Simulation summary

Calculations on Ag2Cu3NiAl2 in R3m (at 3 GPa) with LDA yield a D(E) averaged from about 0.2 eV below to about 0.2 eV above EF of 0.325 states/eV per atom.

With PBE, we obtain for CdSn2O5 in Cmcm (-4.5% biaxial strain parallel to (001)) a strain energy per atom of 47.29 meV atom⁻¹ and a mean in-plane stress σ∥ (positive = tensile) of -11.43 GPa.

With rigid-ion Morse (force field), we obtain for Sc2ZrO5 in Cmc21 a V/N of 13.7 Å3/atom.

With PBEsol, we obtain for TiTaGe2 in Pmm2 (+1% biaxial strain parallel to (100)) a maximum first-shell Ge–neighbour separation r_max of 3.040 Å and a perpendicular strain ε⊥ along the (100) normal of -1.091 %.

With GFN1-xTB (tight binding), we obtain for Ti3NbO8 in P2/m a V/N of 9.5 Å3/atom.

With HSE06, we obtain for Y2InN3 in P-3m1 (in the unit cell of Sc2InN3) a calculated electronic band gap of 2.13 eV.

Calculations on BaCaTi2O6 in Amm2 (in the unit cell of BaSrTi2O6) with PBE+U yield a calculated electronic band gap of 2.56 eV.

With SevenNet-l3i5+D3(BJ) (machine-learned potential), we obtain for InGaSSe in Pm (+1.5% uniaxial strain along [100]) a strain energy per atom of 1.009 meV atom⁻¹ and a uniaxial tensile stress (negative in compression) of 0.849 GPa.

Calculations on Au7GeSi in P3m1 with PBE yield a formation energy per atom of 0.09 eV atom⁻¹.

Calculations on InSc2BN4 in Cm (+0.75% biaxial strain parallel to (010)) with RPBE (remark: doubtful: this method may have relaxed the cell to another structure than the given one) yield a hole conductivity effective mass (directional harmonic mean) of 1.248 m_e, a strain energy per atom of 0.342 meV atom⁻¹ and a mean in-plane stress σ∥ (positive = tensile) of 0.641 GPa.

With rVV10, we obtain for ordered MoSe0.75Te1.25 in Pm (+1% [010] uniaxial strain) (remark: doubtful: the average over energy may be far from the value at the Fermi level itself, and can even change the other way) a D(E) averaged from about 0.4 eV below to about 0.4 eV above EF of 0.370 states/eV per atom.

With r2SCAN, we obtain for Ni6SbTe2 in I4mm a V/N of 15.2 Å3/atom.

With PBE, we obtain for Li2CuMn3O8 in R-3m (remark: doubtful) a magnetic moment per atom of 0.56 μB/atom.

Calculations on Ca3FeGe2O8 in C2/c with PBE+U yield a lattice parameter along the a axis of 9.969 Å, a unit-cell edge length b of 5.488 Å, a unit cell dimension c of 13.51 Å and a ∠(a, c) of the conventional cell of 90.50 deg.

With LDA, we obtain for Y2InGaO6 in R3 a calculated minimum direct energy gap of 2.876 eV.

Calculations on ordered Cd0.25Zn0.75S in P3m1 ((0001) plane strained biaxially by +2%, remaining dimensions unchanged) with PW91 yield an average electron effective mass of 0.15 m_e.

With PET-OMat-S (machine-learned potential), we obtain for W2MoSi6 in C2/m a formation energy per atom of -0.38 eV atom⁻¹.

With B3LYP, we obtain for Tl3AsS3 in R3m a calculated electronic band gap of 1.88 eV.

Calculations on Ge2ZrHfO6 in P4/mmm with PBE yield a C33 of 326.1 GPa, a C44 of 48.60 GPa, a Poisson's ratio (Hill) of 0.311, a vL (polycrystal) of 6.512 km/s, a S-wave velocity of the polycrystalline material of 3.412 km/s and a Debye temperature from elastic constants of 472.3 K.

Calculations on Mo5TiN6 in P-3m1 (on the lattice of Hf5TiN6) with WC yield a calculated electronic band gap of 0.00 eV.

With LDA, we obtain for Cd2ZnS2Se in I-4m2 (-0.5% biaxial strain parallel to (001)) (remark: without LO-TO splitting) a maximum zone-center phonon frequency (no LO-TO splitting) of 313 1/cm.

Calculations on rock salt vanadium carbide (+2% biaxial strain parallel to (001)) with PET-OMat-S (machine-learned potential) yield a strain energy per atom of 14.53 meV atom⁻¹ and a mean in-plane stress σ∥ (positive = tensile) of 12.35 GPa.

With GLLB-SC, we obtain for MgZn5O6 in P3m1 (+1.6% biaxial strain parallel to (10-10)) an average electron effective mass of 0.27 m_e.

Calculations on TiSi2 (titanium disilicide) in Fm-3m with MACE-MPA-0 (machine-learned potential) yield a V/N of 16.6 Å3/atom. When TiSi2 (Fddd) is measured, the volume is 14.14 Å³/atom (diffraction).